DFT results

HSE06@PBE predicts that orthorhombic InAl2As3 [Cmc2_1] has a calculated min. direct gap of 1.693 eV.
PBEsol gives hexagonal NaLiSe2 [P6_3/mmc] a calculated min. direct gap of 0.482 eV.
PBEsol+D3 predicts that antifluorite Li2Te has a calculated min. direct gap of 2.894 eV.
r2SCAN+D3(BJ) gives cubic CsCdCl3 (+3% biaxial strain in (001), no Poisson relaxation) a calculated min. direct gap of 2.769 eV. Measurements on unstrained CsCdCl3 (P63/mmc) find an optical gap of 4.75 eV (optical absorption).